DFT results

At the MACE-MPA-0 (machine-learned potential) level, Co2Ni3Cu (P-3m1, #164) shows an elastic constant C44 of 79.80 GPa, a Poisson's ratio (Hill average) of 0.291, a longitudinal speed of sound in a polycrystal of 5.878 km/s, a transverse speed of sound in a polycrystal of 3.192 km/s and an elastic Debye temperature of 474.9 K. According to PET-OMat-S (machine-learned potential), MnPd2Au (P4/mmm, #123) has an elastic constant C44 of 79.36 GPa and a Poisson's ratio (Hill average) of 0.325. At the PET-MAD-S 1.6 (machine-learned potential) level, HfPd2P2 (P-3m1, #164) shows an elastic constant C44 of 75.72 GPa, a Poisson's ratio (Hill average) of 0.314, a longitudinal speed of sound in a polycrystal of 5.065 km/s, a transverse speed of sound in a polycrystal of 2.639 km/s and an elastic Debye temperature of 346.1 K. At the r2SCAN level, RbScPo2 (R-3m, #166) shows an elastic constant C44 of 18.75 GPa, a Poisson's ratio (Hill average) of 0.250, a longitudinal speed of sound in a polycrystal of 2.885 km/s, a transverse speed of sound in a polycrystal of 1.666 km/s and an elastic Debye temperature of 165.3 K. At the PET-MAD-S 1.6 (machine-learned potential) level, Sr2Ag6Sn (P-3m1, #164) shows an elastic constant C44 of 17.58 GPa, a Poisson's ratio (Hill average) of 0.399, a longitudinal speed of sound in a polycrystal of 3.082 km/s, a transverse speed of sound in a polycrystal of 1.264 km/s and an elastic Debye temperature of 149.6 K. According to PBEsol, GaAl3P3Bi (R3m, #160) has an elastic constant C44 of 32.56 GPa, a Poisson's ratio (Hill average) of 0.277, a longitudinal speed of sound in a polycrystal of 5.412 km/s, a transverse speed of sound in a polycrystal of 3.006 km/s and an elastic Debye temperature of 351.5 K. According to PET-OMAD-S (machine-learned potential), ZrAgAl (I4mm, #107) has an elastic constant C44 of 75.17 GPa, a Poisson's ratio (Hill average) of 0.308, a longitudinal speed of sound in a polycrystal of 4.902 km/s, a transverse speed of sound in a polycrystal of 2.581 km/s and an elastic Debye temperature of 329.4 K. At the PET-OMat-S+D3(BJ) (machine-learned potential) level, Sn2TeS6 (P-31m, #162) shows an elastic constant C44 of 8.76 GPa and a Poisson's ratio (Hill average) of 0.253. Measurements on YbAgGe (P-62m) find a C44 of 34.4 GPa (hexagonal, single crystal, 4.2 K, zero field, ultrasonic phase comparison). According to r2SCAN, YbAgGe (P-62m, #189) has an elastic constant C44 of 53.12 GPa, a Poisson's ratio (Hill average) of 0.293, a longitudinal speed of sound in a polycrystal of 3.618 km/s, a transverse speed of sound in a polycrystal of 1.958 km/s and an elastic Debye temperature of 237.3 K. According to PET-OMAD-S (machine-learned potential), Zr6GaBi2 (P-62m, #189) has an elastic constant C44 of 59.05 GPa, a highest zone-centre vibration of the computed cell of 262.7 cm⁻¹, a Poisson's ratio (Hill average) of 0.305, a longitudinal speed of sound in a polycrystal of 4.311 km/s, a transverse speed of sound in a polycrystal of 2.284 km/s and an elastic Debye temperature of 270.7 K. At the r2SCAN level, TiIrO4 (I4_1md, #109) shows an elastic constant C44 of 102.4 GPa, a Poisson's ratio (Hill average) of 0.344, a longitudinal speed of sound in a polycrystal of 6.974 km/s, a transverse speed of sound in a polycrystal of 3.398 km/s and an elastic Debye temperature of 517.4 K. At the PBEsol level, Y5Sc3P8 (R-3m, #166) shows an elastic constant C44 of 79.12 GPa, a Poisson's ratio (Hill average) of 0.233, a longitudinal speed of sound in a polycrystal of 6.531 km/s, a transverse speed of sound in a polycrystal of 3.852 km/s and an elastic Debye temperature of 464.0 K. At the SevenNet-l3i5+D3(BJ) (machine-learned potential) level, LaSc2AlO6 (R3, #146) shows an elastic constant C44 of 68.13 GPa, a Poisson's ratio (Hill average) of 0.294, a longitudinal speed of sound in a polycrystal of 7.328 km/s, a transverse speed of sound in a polycrystal of 3.955 km/s and an elastic Debye temperature of 581.4 K. According to PET-OMat-S (machine-learned potential), BaInSnH (P3m1, #156) has an elastic constant C44 of 24.77 GPa and a Poisson's ratio (Hill average) of 0.209. According to PET-OMat-S (machine-learned potential), SrRhCoAs2 (I-4m2, #119) has an elastic constant C44 of 24.88 GPa, a Poisson's ratio (Hill average) of 0.345, a longitudinal speed of sound in a polycrystal of 3.884 km/s, a transverse speed of sound in a polycrystal of 1.887 km/s and an elastic Debye temperature of 234.8 K. At the PET-OMAD-S (machine-learned potential) level, Ru4RhPt3 (P4mm, #99) shows an elastic constant C44 of 151.9 GPa, a Poisson's ratio (Hill average) of 0.280, a longitudinal speed of sound in a polycrystal of 5.516 km/s, a transverse speed of sound in a polycrystal of 3.050 km/s and an elastic Debye temperature of 420.0 K. According to PET-OMat-S (machine-learned potential), Ti2PtNi2 (P4/mbm, #127) has an elastic constant C44 of 77.90 GPa, a Poisson's ratio (Hill average) of 0.323, a longitudinal speed of sound in a polycrystal of 5.307 km/s, a transverse speed of sound in a polycrystal of 2.717 km/s and an elastic Debye temperature of 379.0 K. According to PBEsol, GaAlBi2 (I-42d, #122) has an elastic constant C44 of 27.33 GPa, a Poisson's ratio (Hill average) of 0.285, a longitudinal speed of sound in a polycrystal of 3.252 km/s, a transverse speed of sound in a polycrystal of 1.782 km/s and an elastic Debye temperature of 186.6 K. When Ni3In (P63/mmc) is measured, the Debye temperature is 297 K (single crystal, calorimetric, low-temperature specific heat). According to PET-OMat-S (machine-learned potential), Ni3In (I4/mmm) has an elastic constant C44 of 80.39 GPa, a Poisson's ratio (Hill average) of 0.349, a longitudinal speed of sound in a polycrystal of 4.928 km/s, a transverse speed of sound in a polycrystal of 2.376 km/s and an elastic Debye temperature of 338.4 K. At the PET-OMAD-S (machine-learned potential) level, Ti3AgTe6 (R-3, #148) shows an elastic constant C44 of 25.95 GPa, a Poisson's ratio (Hill average) of 0.280, a longitudinal speed of sound in a polycrystal of 3.223 km/s, a transverse speed of sound in a polycrystal of 1.782 km/s and an elastic Debye temperature of 201.7 K. According to PBEsol, RbLiCdSe2 (I-4m2, #119) has an elastic constant C44 of 8.77 GPa, a Poisson's ratio (Hill average) of 0.270, a longitudinal speed of sound in a polycrystal of 3.021 km/s, a transverse speed of sound in a polycrystal of 1.696 km/s and an elastic Debye temperature of 189.3 K. At the PET-MAD-S 1.6 (machine-learned potential) level, BaSc4Al5 (P4/mmm, #123) shows an elastic constant C44 of 65.83 GPa and a Poisson's ratio (Hill average) of 0.248. At the PET-OMat-S (machine-learned potential) level, SrRh2Al2 (P4/nmm) shows an elastic constant C44 of 36.10 GPa, a Poisson's ratio (Hill average) of 0.318, a longitudinal speed of sound in a polycrystal of 4.806 km/s, a transverse speed of sound in a polycrystal of 2.481 km/s and an elastic Debye temperature of 307.6 K. At the PET-OMat-S (machine-learned potential) level, Sr2PtIn6 (P-3m1, #164) shows an elastic constant C44 of 12.68 GPa, a Poisson's ratio (Hill average) of 0.361, a longitudinal speed of sound in a polycrystal of 2.934 km/s, a transverse speed of sound in a polycrystal of 1.368 km/s and an elastic Debye temperature of 152.9 K.